| formula | symmetry | system | functional | remark | result | experiment |
|---|---|---|---|---|---|---|
| YPt2Sn | P63/mmc | (10-13) surface | r2SCAN | - | surface energy γ 1.30 J m⁻² | - |
| Ce2FeIr3 | R-3m, rhombohedral | - | r2SCAN | - | total magnetic moment per atom 0.33 Bohr magnetons per atom | - |
| Ba3Mo2O9 | R-3c, rhombohedral | Rb substitutional on Ba | the study of a defect (r²SCAN, against HSE06's band edges) | - | energy of formation of the defect with the Fermi energy at the gap centre, in the growth limit that favours it 0.85 eV | - |
| CuKSe | P63/mmc, hexagonal | - | HSE06 | - | calculated band gap 1.35 eV | - |
| Sr2MnAs2 | Cmc21 | - | r2SCAN | - | volume per atom 27.9 A^3/atom | - |
| Ag16CuBe7Ge8S32 | I-4 | - | r2SCAN | the magnetic order is undecided | largest site-resolved magnetic moment 0.26 μ_B; μ_0M_s 0.00 T; E(lowest non-FM order) − E(FM) -4 meV per magnetic atom | - |
| murdochite-type Mg6MnO8 | - | (211) surface | r2SCAN | - | surface energy γ 2.30 J m⁻² | - |
| Ta4Ni3 | P6/mmm | - | r²SCAN+rVV10 | - | elongation of the Wulff polyhedron 1; equilibrium morphology flatness 1.1; area-weighted mean surface energy from the Wulff construction 2.98 J m⁻²; formation energy of a 5 nm nanoparticle 0.117 eV/atom; degree of sphericity of the equilibrium crystal habit 0.97 | - |
| CaFe2O4-type CaGa2O4 | - | Mg substitutional on Ga | the study of a defect in HSE06 (with r²SCAN's lattice and size correction) | - | donor level below the CBM (HSE06) 3.85 eV; HSE06 acceptor ionisation energy of the defect, measured from the top of the valence band 1.24 eV; deepest defect level from the nearest band edge (HSE06) 1.24 eV | - |
| Ni2SiSr | Pmmn, orthorhombic | (001) surface | RPBE | - | RPBE E_ads(N2, molecular) -0.32 eV | - |
| Sb4Se3 | R-3m | - | HSE06 | - | calculated band gap 0.00 eV | - |
| Al4As4CdS | R3m, rhombohedral | - | r²SCANh | - | total magnetic moment per atom 0.00 Bohr magnetons per atom | - |
| Bi2CuNi | P-3m1, trigonal | - | r2SCAN | - | volume per atom 20.3 A^3/atom | - |
| La2O2Te | I4/mmm, tetragonal | (103) surface | band alignment in G0W0 (on r²SCAN's bands) | about 2.0 eV more on a face of like energy | G₀W₀ ionization energy (IE) of the lowest-energy facet 5.08 eV; depth of the G0W0 quasiparticle conduction band edge below the vacuum level 1.75 eV | - |
| As3GaO6 | Cmc21, orthorhombic | - | r²SCAN+U | - | calculated band gap 3.57 eV | - |
| Bi10Sr11 | Immm, orthorhombic | - | r²SCAN+rVV10 | - | total magnetic moment per atom 0.00 Bohr magnetons per atom | - |
| ZrTi2O | Cmmm | (001) surface | r²SCAN+rVV10 | - | surface energy γ 2.60 J m⁻² | - |
| B4GeNi10O20Sn | P21/m, monoclinic | - | r²SCAN+U | - | total magnetic moment per atom 0.00 Bohr magnetons per atom | - |
| CuGe64 | R-3m, rhombohedral | - | PBEsol | - | crystal density 5.29 g/cm^3; formation energy with respect to competing phases 28 meV/atom; density of states at the Fermi level 0.10 per eV per atom | - |
| scheelite-type KO4Ru | - | - | HSE06 | - | volume per atom 17.7 A^3/atom | volume = 17.03 Å³/atom (diffraction) |
| MgO4Te | P2/c, monoclinic | - | r²SCAN+rVV10 | - | shear modulus 88 GPa; Young's modulus E 219 GPa | - |
| K2Te3Th | C2/m, monoclinic | - | r2SCAN | - | total magnetic moment per atom 0.00 Bohr magnetons per atom | - |
| GaSb3Zr2 | P-4m2, tetragonal | - | PBEsol | - | shear modulus 71 GPa; Young's modulus E 172 GPa | - |
| MnVO4 | C2/c | - | HSE06 | - | calculated band gap 2.60 eV | - |